{"compound": "Tl2MgSrCl6", "space_group": "R-3", "method": "HSE06 hybrid DFT", "calculated band-gap energy [eV]": 5.38}
{"compound": "MnTi3Nb2", "space_group": "R-3m", "method": "HSE06 hybrid DFT", "volume per atom [Å³/atom]": 16.0}
{"compound": "MgAgCuIn", "space_group": "F-43m", "method": "DFT (PBEsol)", "elastic stiffness constant C44 [GPa]": 57.96, "free-carrier plasma energy averaged over all directions [eV]": 7.626, "(ρλ)_avg over directions [10⁻¹⁶ Ω m²]": 11.45, "Poisson's ratio (Voigt–Reuss–Hill average)": 0.360}
{"compound": "CdZn3Se4", "space_group": "R3m", "system": "+2.4% biaxial strain in the (11-20) plane, other dimensions held", "method": "r²SCAN+D3(BJ)", "strain energy [meV atom⁻¹]": 12.15, "direction-averaged in-plane stress σ_ip (positive for tension) [GPa]": 3.235}
{"compound": "B20 AlPt", "space_group": "P2_13", "system": "ε_biax = -1.6% in the (111) plane", "method": "DFT (PBEsol)", "average DOS within approximately ±0.2 eV of the Fermi level [states/eV per atom]": 0.197, "strain energy [meV atom⁻¹]": 7.423, "direction-averaged in-plane stress σ_ip (positive for tension) [GPa]": -5.249}
{"compound": "Au2SrBa4S4O4", "space_group": "Immm", "method": "r2SCAN meta-GGA", "remark": "doubtful: the cell and its end members may not have kept one structure", "mixing energy relative to Ba4SrAu2O8 and Ba4SrAu2S8 in the I4/mmm structure [meV atom⁻¹]": 121.5}
{"compound": "AlIrZrMg", "space_group": "F-43m", "method": "DFT-LDA", "elastic stiffness constant C44 [GPa]": 105.2, "Poisson's ratio (Voigt–Reuss–Hill average)": 0.316, "longitudinal wave speed c_L in a polycrystal [km s⁻¹]": 5.339, "transverse sound velocity v_t of the polycrystalline aggregate [km s⁻¹]": 2.772, "elastic-constant Debye temperature T_D [K]": 366.2}
{"compound": "NbMoN2", "space_group": "Pnnm", "method": "PET-MAD-S 1.6 (machine-learned potential)", "lowest ω_opt(Γ) (< 0 if imaginary) [cm⁻¹]": -206.5}
{"compound": "CrSi2-type TaGe2", "method": "DFT (PBEsol)", "remark": "without LO-TO splitting", "highest phonon wavenumber at q = 0 (without LO–TO splitting) [cm⁻¹]": 251}
{"compound": "PdBr4", "space_group": "I4_1md", "method": "DFT-LDA", "average DOS within approximately ±0.2 eV of the Fermi level [states/eV per atom]": 0.938}
{"compound": "VCu3S2Te2", "space_group": "Cmm2", "method": "DFT (PBEsol)", "remark": "doubtful", "static ε_r": 10.8}
{"compound": "SrCaZnBi2", "space_group": "Cmc21", "method": "HISS", "electron effective mass [m₀]": 0.07}
{"compound": "CH3Cl", "space_group": "Cmc2_1", "system": "1.5 GPa", "method": "rVV10", "remark": "without LO-TO splitting", "highest phonon wavenumber at q = 0 (without LO–TO splitting) [cm⁻¹]": 3108}
{"compound": "YScGa2N4", "space_group": "P4mm", "method": "MACE-MPA-0 (machine-learned potential)", "volume per atom [Å³/atom]": 11.8}
{"compound": "LaNi4Zn", "space_group": "Cmmm", "method": "r2SCAN meta-GGA", "density [g/cm3]": 8.390, "⟨d_NN⟩ [Å]": 2.513, "cell length a [Å]": 5.021, "unit-cell edge length b [Å]": 8.622, "unit-cell edge length c [Å]": 4.015, "mean distance between the Ni site and its first-shell neighbors [Å]": 2.599}
{"compound": "SiGe3N4", "space_group": "Pm", "method": "DFT-LDA", "remark": "doubtful: it includes the strain energy of another functional's geometry", "mixing energy relative to SiN and GeN in the Pnnm structure [meV atom⁻¹]": 2.447}
{"compound": "TiNBr", "space_group": "R-3m", "system": "-3% uniaxial deformation along [11-20]", "method": "vdW-DF-cx", "strain energy [meV atom⁻¹]": 6.757, "tension-positive uniaxial stress [GPa]": -4.514}
{"compound": "Pt2PdSrO6", "space_group": "Cmmm", "system": "ε_biax = +1.5% in the (100) plane", "method": "SevenNet-0 (machine-learned potential)", "remark": "without LO-TO splitting", "highest phonon wavenumber at q = 0 (without LO–TO splitting) [cm⁻¹]": 637}
{"compound": "IrAl2", "space_group": "C2/m", "system": "at the lattice parameters of Al2Cu", "method": "r2SCAN meta-GGA", "average DOS within approximately ±0.2 eV of the Fermi level [states/eV per atom]": 0.346, "free-carrier plasma energy averaged over all directions [eV]": 4.902, "(ρλ)_avg over directions [10⁻¹⁶ Ω m²]": 13.52}
{"compound": "TiWGeSi3", "space_group": "P4/mmm", "method": "r2SCAN meta-GGA", "density [g/cm3]": 7.624, "⟨d_NN⟩ [Å]": 2.636, "cell length a [Å]": 3.219, "unit-cell edge length c [Å]": 16.33, "average of the 10 shortest interatomic distances from the Ti site [Å]": 2.700}
{"compound": "PdTl2Cl3Br", "space_group": "Amm2", "method": "LC-ωPBE+SOC", "volume per atom [Å³/atom]": 32.5}
{"compound": "Ta2AlC MAX phase", "space_group": "P63/mmc", "system": "+2.4% biaxial strain in the (10-10) plane", "method": "HSE06 hybrid DFT", "lowest ω_opt(Γ) (< 0 if imaginary) [cm⁻¹]": 60.19}
{"compound": "ZrHf5Mg3", "space_group": "Cm", "method": "DFT-LDA", "remark": "doubtful: it includes the strain energy of another functional's geometry", "ΔH_f [eV atom⁻¹]": 0.06}
{"compound": "ZnPd2Ti3", "space_group": "P4mm", "method": "optB86b-vdW", "net spin moment [μB per atom]": 0.10}
{"compound": "NiLaSb2", "space_group": "P4/nmm", "system": "ε_biax = +1% in the (110) plane", "method": "r²SCAN+SOC", "volume per atom [Å³/atom]": 24.9}
{"compound": "BaRhO6I", "space_group": "P312", "method": "SCAN+rVV10", "volume per atom [Å³/atom]": 15.1}
{"compound": "MgSO4", "space_group": "Pmn2_1", "method": "DFT (PBEsol)", "remark": "without LO-TO splitting", "highest phonon wavenumber at q = 0 (without LO–TO splitting) [cm⁻¹]": 1184, "measured": "MgSO4 (Pnma): highest zone-centre phonon 1256 cm⁻¹ (powder, Raman spectroscopy)"}
{"compound": "Zn2Be", "space_group": "I4/mmm", "method": "r2SCAN meta-GGA", "density [g/cm3]": 6.334, "⟨d_NN⟩ [Å]": 2.477, "cell length a [Å]": 2.598, "unit-cell edge length c [Å]": 10.86, "average of the 4 shortest interatomic distances from the Zn site [Å]": 2.477}
{"compound": "LuAlO3", "space_group": "R32", "method": "HSE06+BSE", "remark": "doubtful", "binding energy of the first direct exciton [eV]": 0.627, "lowest optically allowed excitonic transition energy [eV]": 5.525, "n_BSE(589 nm)": 2.004, "measured": "LuAlO3 (Pnma): refractive index 1.94 (298 K, Ce-activated)"}
{"compound": "Sr2HfSe4", "space_group": "Pbam", "system": "on the lattice of Sr2HfS4", "method": "DFT (PBEsol)", "calculated band-gap energy [eV]": 0.56}
{"compound": "Ba2SnPbO6", "space_group": "C2/m", "system": "-2% uniaxial strain along [100]", "method": "vdW-DF-cx", "calculated minimum vertical band gap [eV]": 0.552}
{"compound": "MgRbSb", "space_group": "P4/nmm", "system": "1.5 GPa", "method": "PET-MAD-S 1.6 (machine-learned potential)", "volume per atom [Å³/atom]": 31.9}